Task: estimate the DFT-r2SCAN result for monoclinic Ag2CoSnO4 (space group Pc).
Answer: largest local spin magnetic moment μ_spin 2.650 Bohr magnetons

Q: What does RPBE+D3 give for 3C-silicon carbide (space group F-43m)?
A: The relative total energy (Cm phase taken as zero) is -705.1 meV atom⁻¹.

Q: What does PBE0@PBE give for CuPt-ordered GaAlAs2 (space group R3m) (at 0.5 GPa)?
A: The computed direct gap Eg,dir is 2.284 eV.

When Fe0.5Ni0.5 (alloy, Fm-3m) is measured, the saturation moment per atom is 1.65 μB (magnetisation).
Q: What does LAK give for monoclinic NiFe (space group C2/m)?
A: The magnetization M is 1.81 μB per atom.

Q: What does DFT-r2SCAN give for cubic SrPb3 (space group Pm-3m) (-3% biaxial strain in the (001) plane, other dimensions held) (remark: doubtful)?
A: The electronic DOS in a window of about ±0.2 eV centered on the Fermi energy is 0.393 states/eV per atom, the ⟨vF⟩ is 4.882 10⁵ m/s and the strain energy Es is 15.93 meV atom⁻¹.

Experimentally, ZnS (phase not stated) at ambient pressure has an electron mass of 0.28 m_e (300 K).
Q: What does DFT-PBEsol give for 8H-zinc sulfide (at 8 GPa)?
A: The electron effective mass is 0.19 m_0.

Q: What does DFT-PBE give for trigonal Nb3VSe4Te4 (space group P3m1) (+3% biaxial strain in the (10-10) plane) (remark: doubtful)?
A: The electronic DOS in a window of about ±0.4 eV centered on the Fermi energy is 0.706 states/eV per atom and the DOS spin polarization near EF is -3.20 %.

As measured, Cu2Se (F-43m) has a volume of 16.60 Å³/atom (diffraction).
Q: What does DFT-r2SCAN give for cubic copper(I) selenide (space group Pn-3m)?
A: The V/N is 23.1 A^3/atom.

Task: estimate the WC result for rhombohedral NaCu3O2 (space group R-3m) (at 2.5 GPa).
Answer: computed band-gap energy 1.35 eV

Task: estimate the DFT-PBE result for orthorhombic Ca2SrTi3O9 (space group Amm2) (-4.5% uniaxial strain along [100]).
Answer: electron effective mass 0.73 m_0

Task: estimate the DFT-PBE result for rhombohedral Zn2SSe (space group R3m).
Answer: cell length a 3.953 Å, c-axis lattice parameter 38.76 Å, ρ_calc 4.592 g/cc and ⟨dNN⟩ 2.398 Å

Task: estimate the DFT-PBEsol result for trigonal Zn6SeTe5 (space group P-3m1).
Answer: V/N 21.9 A^3/atom